{"formula": "Nb3Ni3SnGeSi2", "sg": "Pm", "xc": "rev-vdW-DF2", "energy of formation [eV/atom]": -0.34}
{"formula": "CuFe5Se6", "sg": "P-3m1", "case": "-1% axial strain in the [11-20] direction", "xc": "DFT-PBEsol", "computed band gap [eV]": 0.00}
{"formula": "FeCoC2", "sg": "Pmc21", "xc": "vdW-DF-cx", "density of states within about 0.2 eV of the Fermi level [states/eV per atom]": 0.581, "spin polarisation near the Fermi level [%]": -21.96, "largest spin moment on one atom [μB]": 2.022}
{"formula": "Ti6GaPb", "sg": "P-6m2", "case": "+3% uniaxial strain along [11-20]", "xc": "DFT (r2SCAN)", "density of states within about 0.2 eV of the Fermi level [states/eV per atom]": 0.819, "energy relative to the unstrained cell [meV/atom]": 3.049, "uniaxial stress, positive in tension [GPa]": 2.237}
{"formula": "InAlAsBi", "sg": "Pmm2", "xc": "rSCAN", "computed band gap [eV]": 0.00}
{"formula": "titanium(III) nitride", "xc": "PBE+rVV10L", "volume [Å³/atom]": 9.5, "experiment": "volume = 9.49 Å³/atom (diffraction)"}
{"formula": "inverse perovskite Sr3SnO", "xc": "optB86b-vdW", "bulk modulus [GPa]": 49}
{"formula": "Cr2NbMoN4", "sg": "P3m1", "case": "+1% biaxial strain in the (0001) plane", "xc": "DFT-PBEsol", "lattice constant a [Å]": 2.809, "lattice constant c [Å]": 10.77, "density [g/cm³]": 7.871, "mean distance to the nearest neighbour [Å]": 2.081, "shortest distance from Cr to its first shell of neighbours [Å]": 2.030, "longest distance from Cr to its first shell of neighbours [Å]": 2.077}
{"formula": "NaFeS2O8", "sg": "C2/m", "xc": "DFT-PBEsol", "largest spin moment on one atom [μB]": 4.028}
{"formula": "PtNiSi", "sg": "F-43m", "xc": "PET-OMat-S (machine-learned potential)", "elastic constant C11 [GPa]": 163.2, "elastic constant C12 [GPa]": 175.3, "elastic constant C44 [GPa]": -34.65}
{"formula": "caesium dihydrogen phosphate", "sg": "P2_1/m", "xc": "LAK", "mean electron mass [m_e]": 0.46}
{"formula": "Li2RhIn", "sg": "F-43m", "xc": "PET-MAD-S 1.6 (machine-learned potential)", "energy of formation [eV/atom]": -0.42}
{"formula": "W2SeTe3", "sg": "P-3m1", "xc": "PBE+D3(BJ)", "lattice constant a [Å]": 3.442, "lattice constant c [Å]": 27.02, "density [g/cm³]": 9.932, "mean distance to the nearest neighbour [Å]": 2.664}
{"formula": "BaCoSO", "sg": "Cmcm", "case": "+2% biaxial strain in (100), no Poisson relaxation", "xc": "WC", "net moment [μB/atom]": 0.75}
{"formula": "Mn6RuPdN2", "sg": "P4/mmm", "case": "+1.5% biaxial strain in (001), no Poisson relaxation", "xc": "DFT-PBEsol", "remark": "doubtful", "net moment [μB/atom]": 1.25}
{"formula": "CaZn2Si2", "sg": "Imm2", "xc": "DFT-PBEsol", "density of states within about 0.2 eV of the Fermi level [states/eV per atom]": 0.236}
{"formula": "GaInBi2", "sg": "P3m1", "xc": "PET-MAD-S 1.6 (machine-learned potential)", "shear modulus (Hill average) [GPa]": 17.81, "Young's modulus (Hill average) [GPa]": 46.07, "elastic constant C11 [GPa]": 63.48, "elastic constant C12 [GPa]": 27.63, "elastic constant C13 [GPa]": 19.47, "elastic constant C33 [GPa]": 74.82}
{"formula": "InGaN2", "sg": "P3m1", "xc": "DFT-PBE", "lattice constant a [Å]": 3.398, "lattice constant c [Å]": 11.12, "density [g/cm³]": 6.345, "mean distance to the nearest neighbour [Å]": 2.034, "shortest distance from Ga to its first shell of neighbours [Å]": 1.948, "longest distance from Ga to its first shell of neighbours [Å]": 2.051}
{"formula": "CdI2-type hafnium(IV) selenide", "case": "2 GPa", "xc": "r2SCAN+D3(BJ)", "volume [Å³/atom]": 23.9}
{"formula": "Sr3Mn2O8", "sg": "R-3m", "case": "at the lattice parameters of Ba3Mn2O8", "xc": "DFT (r2SCAN)", "mean distance to the nearest neighbour [Å]": 1.904, "mean distance from the Sr site to its first shell of neighbours [Å]": 2.833}
{"formula": "PdTiN2", "sg": "P6_3/mmc", "xc": "DFT-PBEsol", "remark": "doubtful", "density of states within about 0.2 eV of the Fermi level [states/eV per atom]": 0.439}
{"formula": "cobalt monoselenide", "sg": "P6_3/mmc", "case": "6 GPa", "xc": "PET-OMat-S (machine-learned potential)", "lowest optical phonon at the zone centre (negative if imaginary) [cm⁻¹]": 106.3}
{"formula": "ZrTi3Re8", "sg": "P3m1", "case": "[11-20], [1-100] shear strain component = +2.25%", "xc": "PET-OMat-S (machine-learned potential)", "energy relative to the unstrained cell [meV/atom]": 1.675, "shear stress [GPa]": 1.412}
{"formula": "MgGaSe2I", "sg": "P2/m", "xc": "DFT (r2SCAN)", "remark": "doubtful: it includes the strain energy of another functional's geometry", "energy of formation [eV/atom]": -0.70}